{"formula": "CaCdB2O5", "sg": "Pc", "xc": "r²SCANh", "formation energy per atom [eV per atom]": -2.58}
{"formula": "V2TlK3O8", "sg": "P-3m1", "xc": "r2SCAN", "formation energy per atom [eV per atom]": -2.20}
{"formula": "Ta2NaKO6", "sg": "R-3", "xc": "r2SCAN", "formation energy per atom [eV per atom]": -2.87}
{"formula": "FeCdF4", "sg": "I41md", "xc": "r²SCAN+U", "calculated smallest direct band-gap energy Eg,dir [eV]": 1.65}
{"formula": "NiCo2FeZr2Si4", "sg": "P-4m2", "xc": "r2SCAN", "cell volume per atom [Å3/atom]": 13.5}
{"formula": "KGaC2N4", "sg": "C2/m", "xc": "r2SCAN", "cell volume per atom [Å3/atom]": 13.4}
{"formula": "rhenium trioxide (ReO3)", "sg": "P6/mmm", "xc": "r2SCAN", "formation energy per atom [eV per atom]": -1.69, "lab value": "ReO3 (Pm-3m): formation enthalpy = -147 kcal/mol (298 K)"}
{"formula": "CoZrGeO", "sg": "P4/nmm", "xc": "r2SCAN", "cell volume per atom [Å3/atom]": 13.3}
{"formula": "ZrCu2F10", "sg": "P-6m2", "xc": "r2SCAN", "net magnetic moment μ [μB per atom]": 0.31}
{"formula": "2H-niobium diselenide", "xc": "r²SCAN+rVV10", "ρ [g/cm^3]": 6.12, "energy relative to competing phases [meV atom⁻¹]": -47, "cohesion energy [eV per atom]": 5.04, "total density of states (TDOS) at EF [per eV per atom]": 0.27, "lab value": "density = 6480 kg/m³"}
{"formula": "ScAu3Cl6", "sg": "C2/m", "xc": "r²SCAN+rVV10", "formation energy per atom [eV per atom]": -1.14}
{"formula": "kagome Fe3Sn2", "sg": "R-3m", "xc": "r2SCAN", "bulk elastic modulus [GPa]": 82}
{"formula": "TiBeC", "sg": "I41md", "xc": "r2SCAN", "ρ [g/cm^3]": 4.44, "energy relative to competing phases [meV atom⁻¹]": 17, "cohesion energy [eV per atom]": 6.03, "total density of states (TDOS) at EF [per eV per atom]": 0.02}
{"formula": "Y2NaKSe4", "sg": "R-3m", "xc": "r²SCAN+rVV10", "energy change ΔE on giving off solid Se [eV per atom]": 3.85, "weight loss as selenium in the first decomposition step [%]": 9.5}
{"formula": "Cu4Pd3Ni", "sg": "Im-3m", "xc": "r2SCAN", "ρ [g/cm^3]": 10.29, "energy relative to competing phases [meV atom⁻¹]": 69, "cohesion energy [eV per atom]": 4.10, "total density of states (TDOS) at EF [per eV per atom]": 0.39}
{"formula": "sodium nickel oxide (NaNiO2)", "sg": "Pmmn", "case": "pH: 7", "xc": "a Pourbaix diagram (r²SCAN+U, with tabulated energies of ions and oxides)", "Pourbaix decomposition energy at pH 7 and 1.23 V [eV per atom]": 0.32, "dissolved plus gaseous atom fraction on an O- and H-free basis (pH = 7, E = 1.23 V) [%]": 100, "Pilling–Bedworth ratio for the O-containing solids formed at pH 7 and 1.23 V": 0.0}
{"formula": "SbSCl7", "sg": "P-1", "xc": "r²SCAN+D4", "ρ [g/cm^3]": 2.62, "energy relative to competing phases [meV atom⁻¹]": 64}
{"formula": "manganese nickel nitride (Mn3NiN)", "sg": "P4/mmm", "case": "transition: Curie", "xc": "r²SCAN linear response, mean field", "mean-field Curie temperature from linear-response theory [K]": 1370}
{"formula": "α-arsenic tritelluride", "sg": "C2/m", "case": "temperature: 300", "xc": "Boltzmann equation in PET-MAD (on a structure that the potential relaxed and DFT didn't)", "Λ50 at room temperature (phonon BTE, MLIP) [nm]": 11.5}
{"formula": "strontium zinc tungstate (Sr2ZnWO6)", "sg": "P21/c", "xc": "r²SCANh", "net magnetic moment μ [μB per atom]": 0.00}
{"formula": "WHf4N4", "sg": "P4/nmm", "case": "spin-paired calculation", "xc": "r2SCAN", "ρ [g/cm^3]": 14.50, "cohesion energy [eV per atom]": 7.52, "total density of states (TDOS) at EF [per eV per atom]": 0.25}
{"formula": "Co3Fe14Nd2C3", "sg": "R-3m", "xc": "r2SCAN", "formation energy per atom [eV per atom]": -0.04}
{"formula": "CrLi2HO2", "sg": "Immm", "xc": "r2SCAN", "ρ [g/cm^3]": 3.34, "energy relative to competing phases [meV atom⁻¹]": 18, "cohesion energy [eV per atom]": 4.21}
{"formula": "YBaKCl6", "sg": "P-6", "xc": "r²SCANh", "cell volume per atom [Å3/atom]": 25.6}
{"formula": "Hf2ZnSrO6", "sg": "R3", "xc": "r2SCAN", "formation energy per atom [eV per atom]": -3.18}
{"formula": "rhombohedral LAO", "xc": "G0W0 from r²SCAN, before the exciton", "calculated QP gap Eg (G₀W₀, no e–h interaction) [eV]": 6.03}
{"formula": "orthorhombic CuGeO3", "sg": "Pmma", "case": "kelvin: 600", "xc": "PBEsol+DMFT on the frontier bands at 600 K, paramagnetic", "paramagnetic gap from DMFT on the frontier bands [eV]": 3.7, "persistent local magnetic moment along one axis in the paramagnetic state (frontier-band DMFT) [Bohr magnetons]": 1, "instantaneous local magnetic moment along one axis from DMFT on the frontier bands [Bohr magnetons]": 1, "lab value": "CuGeO3 (Pmma): optical gap = 3.5 eV (roughly, at an unstated temperature, from the absorption edge)"}
{"formula": "disilicon dinitride oxide (Si2ON2)", "sg": "I4/m", "xc": "r2SCAN", "electronic part of the relative permittivity at the r²SCAN level": 2.97}
{"formula": "HgBiOS", "sg": "C2/m", "xc": "r²SCAN+D4", "cell volume per atom [Å3/atom]": 21.0}
{"formula": "HfOsSi", "sg": "Amm2", "xc": "r2SCAN", "formation energy per atom [eV per atom]": -0.89}
{"formula": "BaSb2O4", "sg": "C2/c", "xc": "r²SCAN+rVV10", "cell volume per atom [Å3/atom]": 17.3}
{"formula": "sulvanite-type copper niobium sulfide", "sg": "P-43m", "xc": "PBE", "net magnetic moment μ [μB per atom]": 0.00}